DFT results

tetragonal magnesium scandium selenide (#121) by r²SCAN+D3(BJ)-ATM -> energy of formation -1.59 eV per atom
trigonal Hf2 N3 Y1 (#164) by LDA -> density of states within about 0.2 eV of the Fermi level 0.252 states/eV per atom
CaMgLaAg (P4mm) by PET-OMat-S (machine-learned potential) -> bulk modulus 33 GPa
orthorhombic Ni1 Pt3 Ta6 (#38), +1.5% biaxial strain parallel to (100) by HSE06 -> density of states within about 0.2 eV of the Fermi level 0.607 states/eV per atom, energy relative to the unstrained cell 9.345 meV/atom, mean in-plane stress, positive in tension 5.769 GPa
orthorhombic magnesium peroxide (#71) by HISS -> calculated smallest direct gap 6.961 eV [experimental value: MgO2 (Pa-3): optical gap = 4.41 eV (nanostructure, UV-Vis absorption)]
monoclinic Mg1 Na1 O2 Rb1 (#15), +1.5% biaxial strain parallel to (001) by r²SCAN -> lowest optical phonon at the zone centre (negative if imaginary) 57.24 cm⁻¹, mean electronic relative permittivity 2.829, long-wavelength refractive index (mean over directions) 1.682
MgZn2P2 (P-3m1) by PBEsol (remark: without LO-TO splitting) -> top optical phonon 296 cm⁻¹
tetragonal Mn1 V2 (#139), -0.5% biaxial strain parallel to (110) by HSE06 -> density of states within about 0.2 eV of the Fermi level 0.364 states/eV per atom, mean Fermi velocity 5.859 10⁵ m/s, energy relative to the unstrained cell 0.787 meV/atom, mean in-plane stress, positive in tension -2.116 GPa
B2 CoFe by EAM (force field) -> volume 11.4 Å³ per atom [experimental value: volume = 11.66 Å³/atom (diffraction)]
Mg4Se3S (P63mc) by r²SCAN -> mean lattice thermal conductivity at 300 K 13.56 W/(m K), lattice thermal conductivity across the c axis at 300 K 12.73 W/(m K), lattice thermal conductivity along the c axis at 300 K 15.21 W/(m K), mean lattice thermal conductivity at 300 K with a single isotope of each element 14.31 W/(m K)
cubic Li1 Rh2 Si1 (#225) by HISS -> calculated band gap 0.00 eV
monoclinic ordered MgSiP0.5As1.5 (#5) by r²SCAN+rVV10 -> volume 22.5 Å³ per atom
Cd2Mg3S2Te3 (R3m) by PBEsol (remark: doubtful) -> mean electronic relative permittivity 6.157, long-wavelength refractive index (mean over directions) 2.481
trigonal Hf2 Se3 Te3 Ti1 (#156), +4.5% [11-20] uniaxial strain by rVV10 -> volume 28.2 Å³ per atom
orthorhombic Al1 C4 Hf2 Zr1 (#47) by r²SCAN -> energy of formation -0.62 eV per atom
tetragonal Ga6 Nd1 Pd1 (#123) by PBEsol+U+SOC -> density of states within about 0.2 eV of the Fermi level 0.289 states/eV per atom, largest spin moment on one atom 2.867 μB, largest orbital moment on one atom, in size 2.879 μB
orthorhombic H4 K4 Pd1 Pt1 (#65) by PET-MAD-S 1.6 (machine-learned potential) -> energy of formation -0.34 eV per atom
cubic O2 Sb1 Sc6 Ta1 (#225), using the Sc6TaNbO2 cell parameters by HSE06 -> lowest optical phonon at the zone centre (negative if imaginary) 65.57 cm⁻¹
rhombohedral Ba2 Cu1 Ir1 (#160) by PBEsol (remark: without LO-TO splitting) -> top optical phonon 195 cm⁻¹
cubic Pt1 Si1 Ti1 (#216) by DD-RSH-CAM -> calculated smallest direct gap 2.490 eV
tetragonal Ga1 Sc1 Sr1 (#129), using the SrScSn cell parameters by HSEsol -> density of states within about 0.2 eV of the Fermi level 0.335 states/eV per atom
Nb5Pd (Cmmm), +2% biaxial strain in the (010) plane, other dimensions held by HSE06 -> density of states within about 0.2 eV of the Fermi level 0.691 states/eV per atom, energy relative to the unstrained cell 16.80 meV/atom, mean in-plane stress, positive in tension 7.438 GPa
orthorhombic I2 Li1 Tl1 (#63) by HSE06 -> calculated smallest direct gap 3.839 eV, hole mass (harmonic mean over directions) 0.522 m_e
monoclinic Ag1 B2 Cu1 S2 Se2 (#5), -0.8% biaxial strain parallel to (010) by HSE06 -> calculated band gap 2.67 eV
Al3NP2 (Imm2) by HSE06 -> calculated band gap 1.09 eV
rhombohedral ordered MgSe0.8Te0.2 (#160) by PBEsol -> lowest optical phonon at the zone centre (negative if imaginary) 28.16 cm⁻¹, mean electronic relative permittivity 4.993, long-wavelength refractive index (mean over directions) 2.235
InGa4Sb5 (I-4m2) by r²SCAN (remark: doubtful: the gap is so narrow that the bands may be inverted) -> mean electron mass 0.02 electron masses
trigonal F6 Ga1 In1 Mn1 (#149), (0001) biaxial strain, ε∥ = +3%, ε⊥ = 0 by PET-OMat-S (machine-learned potential) -> energy relative to the unstrained cell 10.38 meV/atom, mean in-plane stress, positive in tension 3.047 GPa
tetragonal Ge1 O4 Pb1 (#109) by SCAN+rVV10 (remark: doubtful: the gap is so narrow that the bands may be inverted) -> mean electron mass 0.12 electron masses
wolframite-type magnesium tungstate (#13), -2% biaxial strain parallel to (001) by HSE06 -> lowest optical phonon at the zone centre (negative if imaginary) 100.8 cm⁻¹
orthorhombic titanium orthosilicate (#20) by PBEsol -> energy of formation -2.93 eV per atom
tetragonal Al3 Ni1 Ru4 Ti2 (#99) by PBEsol -> volume 13.4 Å³ per atom